1. alpha-tin(II) sulfide, uniaxial strain ε = -1% along [001]: DFT-PBEsol (remark: doubtful: it relaxed to a cell whose proportions differ from the given one's by over 8%) atomic volume 23.4 Å3/atom; vs experiment: unstrained SnS (Pnma): volume = 24.31 Å³/atom (diffraction)
2. Be2CdHgSe4 in I-4: SOGGA11-X theoretical energy band gap 3.96 eV
3. RuPd2NiGe2 in P-4m2: DFT-PBEsol bulk resistivity at room temperature 68.0 μΩ-cm
4. In4GaNAs4 in I-4: hybrid DFT (HSE06) heat of formation -0.24 eV/atom
5. CdPbSn2Te4 in P2/m, using the MgPbSn2Te4 cell parameters: PET-OMAD-S (machine-learned potential) (remark: without LO-TO splitting) highest phonon wavenumber at q = 0 (without LO–TO splitting) 119 1/cm
6. Hf2Ni2GaSb in I-42d: DFT-PBEsol elastic Debye temperature θD 359.4 K
7. RhCuAl2 in P4/mmm: HSE03 atomic volume 13.2 Å3/atom
8. Si5CGe4 in R3m, uniaxial strain ε = -1% along [0001]: hybrid DFT (HSE06) theoretical energy band gap 0.00 eV
9. NiAgCu3 in Imm2, under biaxial strain of -1.5% in the (001) plane: EAM (force field) (remark: without LO-TO splitting) highest phonon wavenumber at q = 0 (without LO–TO splitting) 262 1/cm
10. Ag3AuSn2 in P-3m1, using the Pd3AuSn2 cell parameters: DFT (r2SCAN) mean nearest-neighbor separation 2.787 angstrom, d_avg (Ag site to first-shell neighbours) 2.965 angstrom
11. GePbCSn in Cc, pressure: 5 GPa: PET-OMAD-S (machine-learned potential) lowest zone-centre optic mode frequency (negative when imaginary) 43.86 1/cm
12. KSnSb in R3m: DFT (r2SCAN) harmonic mean of the directional hole effective masses 0.312 m₀